Calculated properties

Calculations on triclinic AgAuF5 (space group P-1, triclinic) with r²SCAN yield a net spin moment of 0.00 μ_B/atom.
With r²SCAN, we obtain for tetragonal NaPrO2 (space group I41/amd, tetragonal) a formation enthalpy of -2.81 eV atom⁻¹.
With r²SCAN, we obtain for orthorhombic NdScO3 (space group Pnma, orthorhombic) (remark: without LO-TO splitting) a maximum zone-center phonon frequency (no LO-TO splitting) of 669 cm-1. As measured, it has a highest zone-centre phonon of 667 cm⁻¹ (295 K, polarized Raman).
With r2SCAN+U, we obtain for tetragonal ZnNi2F6 (space group P42/mnm, tetragonal) a √⟨u_c²⟩ of Zn at 298 K of 0.073 Å, a root-mean-square displacement of zinc perpendicular to the c axis at 298 K of 0.084 Å, a √⟨u_c²⟩ of Ni at 298 K of 0.070 Å, a root-mean-square displacement of nickel perpendicular to the c axis at 298 K of 0.076 Å, a √⟨u_c²⟩ of F at 298 K of 0.086 Å and a root-mean-square displacement of fluorine perpendicular to the c axis at 298 K of 0.105 Å.
Calculations on hexagonal SmPdP (space group P63/mmc, hexagonal) with r²SCAN yield a V/N of 19.6 A^3/atom.
With r²SCAN, we obtain for monoclinic ZnMnGa4S8 (space group C2, monoclinic) a F_vib(50 K) of 42 meV per atom, a F_vib(100 K) of 39 meV per atom, a F_vib(200 K) of 23 meV per atom, a F_vib(298 K) of -1 meV per atom, a F_vib(600 K) of -118 meV per atom and a F_vib(1000 K) of -331 meV per atom.
With r2SCAN + SOC, we obtain for electrons in CaV2O6 (space group C2/m) a thermopower at 900 K for a doping level of 1e+18 cm⁻³ of -872 μV/K, a thermopower at 900 K for a doping level of 1e+19 cm⁻³ of -674 μV/K, a thermopower at 900 K for a doping level of 1e+20 cm⁻³ of -475 μV/K and a thermopower at 900 K for a doping level of 1e+21 cm⁻³ of -276 μV/K.
With HSE06 + SOC, we obtain for holes in tetragonal K2PdCl4 (space group P4/mmm, tetragonal) a maximum power factor divided by relaxation time at room temperature of 18 ×10¹⁰ W/(m K² s), a maximum power factor divided by relaxation time at 600 K of 22 ×10¹⁰ W/(m K² s) and a maximum power factor divided by relaxation time at 900 K of 20 ×10¹⁰ W/(m K² s).
Calculations on holes in Ba4PtTi2O10 (space group Cmce) with r2SCAN + SOC (remark: The holes are so heavy that they may hop rather than move in bands, which the calculation assumes) yield a maximum power factor divided by relaxation time at room temperature of 2.0 ×10¹⁰ W/(m K² s), a maximum power factor divided by relaxation time at 600 K of 1.4 ×10¹⁰ W/(m K² s) and a maximum power factor divided by relaxation time at 900 K of 1.2 ×10¹⁰ W/(m K² s).
With r²SCAN, we obtain for monoclinic MgSn(PO4)2 (space group C2/m, monoclinic) (evaluated at temperature T = 300 K) a percentage ratio of third-order to harmonic forces under classical thermal sampling of 13, a % of heat-carrying phonon scattering from 4ph processes of 6 and a Wigner coherence term as a percentage of total κL of 3.
With r²SCAN, we obtain for Y3CrS6 (space group Pnnm) (at 300 K) an intragranular κ_lat along the a axis (grain size 100 nm) of 1.3 W/m·K, a b-axis κph within one 100 nm crystallite of 1.5 W/m·K and a c-axis lattice thermal conductivity of a single 100 nm grain of 4.1 W/m·K.
With r²SCAN, we obtain for AgAlSiO4 (space group I-4) (remark: signs depend on the cell's orientation) a piezoelectric stress constant (e14) of -0.20 C m⁻², a piezoelectric stress constant (e15) of -0.09 C m⁻², a piezoelectric stress constant (e31) of -0.18 C m⁻² and a piezoelectric stress constant (e36) of -0.22 C m⁻².
With r²SCAN, we obtain for Hg3AsS4Cl (space group P63mc) a static dielectric constant ε0 of 16.7.
With r2SCAN+U and HSE06, we obtain for monoclinic SrCrF5 (space group C2/c, monoclinic) an electronic contribution to the dielectric constant of 2.12, an ionic dielectric constant ε_ion of 3.22, an optical refractive index of 1.46, a birefringence Δn of 0.023, an optical reflectivity at photon energies below Eg of 0.034 and an electronic polarizability αe of 7.11 Å³ per formula unit.
Calculations on electrons in rutile GeO2 (space group P42/mnm) with HSE06 + SOC yield a maximum power factor divided by relaxation time at room temperature of 2.2 ×10¹⁰ W/(m K² s), a maximum power factor divided by relaxation time at 600 K of 6.1 ×10¹⁰ W/(m K² s) and a maximum power factor divided by relaxation time at 900 K of 11 ×10¹⁰ W/(m K² s).
Calculations on electrons in tetragonal scheelite BiVO4 (space group I41/a) with HSE06 + SOC yield a maximum power factor divided by relaxation time at room temperature of 21 ×10¹⁰ W/(m K² s), a maximum power factor divided by relaxation time at 600 K of 35 ×10¹⁰ W/(m K² s) and a maximum power factor divided by relaxation time at 900 K of 41 ×10¹⁰ W/(m K² s).